Calculated properties

Q: What does PBE+D3(BJ) give for InB₃N₃Sb in Pmm2, #25 (at 8 GPa)?
A: The volume per atom is 14.4 A^3/atom.

Q: What does Stillinger-Weber (force field) give for Cd₃SeTe₂ in P3m1, #156?
A: The volume per atom is 31.8 A^3/atom.

Q: What does DFT (LDA) give for Ga2SeS in P-6m2 (-2.4% biaxial strain in the (0001) plane)?
A: The volume per atom is 21.4 A^3/atom.

Task: estimate the GFN1-xTB (tight binding) result for Sn2Si3 in C2/m.
Answer: volume per atom 25.3 A^3/atom

Q: What does DFT (LDA) give for Al2CoCu in P4/mmm (+0.8% uniaxial strain along [110])?
A: The volume per atom is 11.7 A^3/atom.

Experimentally, WSi2 (I4/mmm) has a volume of 13.48 Å³/atom (diffraction).
Task: estimate the DFT (LDA) result for tetragonal WSi2 in I4/mmm.
Answer: volume per atom 13.1 A^3/atom

In experiments on unstrained SiO2 (P3121), the volume is 12.58 Å³/atom (diffraction).
Q: What does Tersoff (force field) give for low quartz (silica) (-1.5% uniaxial strain along [1-100])?
A: The volume per atom is 13.7 A^3/atom.

Task: estimate the MACE-MPA-0 (machine-learned potential) result for Cs2AgAlF6 in Fm-3m.
Answer: volume per atom 17.3 A^3/atom

Q: What does PBEsol+D3(BJ) give for CuIn in P4/mmm?
A: The volume per atom is 15.9 A^3/atom.

Task: estimate the DFT-r2SCAN result for GaInPAs in P3m1, #156 (-1.2% biaxial strain in the (0001) plane).
Answer: volume per atom 23.8 A^3/atom

Experimentally, unstrained Li (P63/mmc) has a volume of 21.34 Å³/atom (78 K, diffraction).
Q: What does PET-MAD-S 1.6 (machine-learned potential) give for hcp lithium (+1% uniaxial strain along [11-20])?
A: The volume per atom is 21.2 A^3/atom.

Q: What does SevenNet-l3i5 (machine-learned potential) give for KBiTe2 in R-3m?
A: The volume per atom is 38.1 A^3/atom.

Q: What does DFT-PBE give for Zr₂HfBa₃O₉ in Cmmm, #65?
A: The volume per atom is 15.1 A^3/atom.

Q: What does PET-OMat-S (machine-learned potential) give for NbTaC₂ in P4/mmm, #123 (-1% biaxial strain in the (110) plane)?
A: The volume per atom is 11.2 A^3/atom.

Q: What does PET-OMat-S (machine-learned potential) give for AlInCu₂Co₂ in P-6m2, #187?
A: The volume per atom is 13.5 A^3/atom.

In experiments on ScP (Fm-3m), the volume is 18.74 Å³/atom (diffraction).
Task: estimate the DFT-PBEsol result for rock-salt scandium phosphide.
Answer: volume per atom 18.1 A^3/atom